Computed values

compound, space group, case, functional, cell volume per atom [Å³/atom], lab value
HfNbW2Si2, Amm2, -, HISS, 15.9, -
Ta6O, C2/m, at 3 GPa, r2SCAN, 16.1, -
LaPt5, R3m, -, PBEsol, 17.7, LaPt5 (P6/mmm): volume 18.42 Å³/atom (diffraction)
UHg2, P6/mmm, -, LDA, 21.2, volume 23.00 Å³/atom (diffraction)
Zr4ZnC2Bi, P-6m2, +2% biaxial strain in the (10-10) plane, MACE-MPA-0 (machine-learned potential), 18.4, -
ordered AlAs0.4Sb0.6, R-3m, -2% axial strain in the [0001] direction, r2SCAN, 21.2, -
Ti2SnSe6, P-31m, under 1 GPa, r²SCAN+D3(BJ), 22.8, -
ordered In0.5Al0.25Ga0.25P0.5As0.5, P1, -, PBEsol, 24.0, -
AsAl3N2P2, P3m1, -, PBEsol, 15.6, -
TiTa2Mo, Pm-3m, -, EAM (force field), 17.3, -
ordered CdMnS0.5Se1.5, P1, +1.2% axial strain in the [001] direction, PBEsol, 24.9, -
ordered AlGaS2.5Se0.5, C2, ε_biax = -0.75% in the (001) plane, r2SCAN, 18.0, -
ordered Mg0.5Cd0.25Zn0.25S, P3m1, "ordered, space group P3m1, 40% unlike pairs", HSE06, 22.7, -
Fe4Sb4Se3S, P1, at 5 GPa, PET-OMAD-S (machine-learned potential), 16.5, -
ordered GaSbP1.25As0.75, Pmm2, -, PBEsol, 21.3, -
Pd5AuP, P4/mmm, -, PBEsol, 14.9, -
ScTaS4, P2/m, +1.6% biaxial strain in the (100) plane, LDA, 19.7, -
LaSc3Co4Ge2Si2, I4mm, -1% biaxial strain in the (001) plane, SevenNet-0 (machine-learned potential), 17.0, -
HgTa2O6, P42/mnm, -1.5% biaxial strain in the (001) plane, r2SCAN, 12.6, -
Cs3Au2I, C2/c, -, PET-MAD-S 1.6 (machine-learned potential), 50.6, -
Tl2Te, P-3m1, ε_biax = +1.5% in the (0001) plane, r2SCAN, 36.6, "unstrained Tl2Te (C2/c): volume 32.68 Å³/atom (293 K, diffraction)"
Zn3SnSi2O8, C2/m, -, r2SCAN, 12.6, -
Pt2ZnGe2, P-3m1, -, r2SCAN, 16.8, -
Ca2LaAgSe4, Cmmm, -, PBEsol, 25.4, -
Cu4ZnSn, C2/m, -, PBEsol, 13.5, -
NiPdSi, P4/nmm, -, PBEsol, 13.6, -
ZrSnSSe3, Cm, ε_biax = -0.8% in the (100) plane, HSE06+D3(BJ), 23.6, -
RaCrSeO6, P312, under 6 GPa, PBEsol, 13.4, -
MgZnLa2Ge2, Immm, -, PBEsol, 23.3, -
atokite (Pd3Sn), -, ε_biax = -3% in the (001) plane, LAK, 16.9, unstrained Pd3Sn (Pm-3m): volume 15.61 Å³/atom (diffraction)
NbRu4Al3, Cmmm, -, PET-MAD-S 1.6 (machine-learned potential), 13.9, -
K2HfRuO6, Fm-3m, -, MACE-MPA-0 (machine-learned potential), 13.1, -